DFT results

α-Li3AlH6 was studied in r²SCAN, where its enthalpy of formation equals -0.34 eV/atom. As measured, Li3AlH6 (R-3) has a formation enthalpy of -298.5 kJ/mol, or -0.3094 eV/atom (least negative of the experimental literature values in a review). Ge4 S1 Se3 (space group P-1, #2) was studied in r2SCAN+D4, where its maximum over directions of the lattice thermal conductivity (LTC) at 300 K using r²SCAN with a dispersion correction equals 7.0 W m⁻¹ K⁻¹. Within r2SCAN+U, Ca2 Fe1 O4 (space group Cmce, #64) (remark: the magnetic order is undecided) is found to have a net spin moment of 0.57 μ_B/atom. Within r2SCAN with the gap of HSE06, with independent particles, Ba2 Co1 O4 (space group Pnma, #62) is found to have an Im(ñ) of the film at 365 nm of 0.19 and a 365 nm refractive index (RI) of the film of 2.35. Within r2SCAN+U, Fe1 Mg1 O8 P2 Sr1 (space group P-1, #2) is found to have a calculated density of 3.84 g/cm³ and a ΔE vs. competing phases of 8 meV per atom. Within r²SCAN, In1 Nb1 (space group P4/mmm, #123) is found to have a net spin moment of 0.00 μ_B/atom. Within r²SCAN, Li3 Mg4 Y1 (space group Im-3m, #229) is found to have a net spin moment of 0.29 μ_B/atom. Within a photodiode's simulation (drift-diffusion from r2SCAN+rVV10 and HSE06, with an input set by hand), Au1 Ba2 Bi1 (space group Fm-3m, #225) (wavelength: 850, thickness: 1500, diameter: 30, bias: 3, gap: HSE06, bands: hse06, electron mobility: 150, hole mobility: 110) (remark: with an input set by hand) is found to have a photodetector bandwidth of 7.03 GHz, a QE (λ = 850 nm) of 100 %, a bandwidth-efficiency product of 7.03 GHz and a saturation current density J_sat of 799.3 A/cm².